Task: estimate the DFT (r2SCAN) result for LaIrCoO6 (P312).
Answer: cell volume per atom 12.7 A^3/atom

Task: estimate the MACE-MPA-0 (machine-learned potential) result for In2SnTeO8 (Cmmm).
Answer: cell volume per atom 12.9 A^3/atom

Task: estimate the MACE-MPA-0+D3(BJ) (machine-learned potential) result for monoclinic Ga6Te5Se (Cm).
Answer: cell volume per atom 28.4 A^3/atom

Task: estimate the TM result for rhombohedral SrAuO2 (R-3m).
Answer: cell volume per atom 19.9 A^3/atom

Q: What does MACE-MPA-0 (machine-learned potential) give for monoclinic ZnGeP2 (C2)?
A: The cell volume per atom is 20.6 A^3/atom.
Experimentally, ZnGeP2 (I-42d) has a volume of 20.05 Å³/atom (diffraction).

Q: What does DFT (r2SCAN) give for tetragonal ordered ZrIn0.5Al0.5 (I-4m2)?
A: The cell volume per atom is 21.1 A^3/atom.

Q: What does SevenNet-0+D3(BJ) (machine-learned potential) give for monoclinic K5H3F2 (C2/m)?
A: The cell volume per atom is 20.5 A^3/atom.

Q: What does PET-OMAD-S (machine-learned potential) give for tetragonal AgZnGa (I4mm)?
A: The cell volume per atom is 16.0 A^3/atom.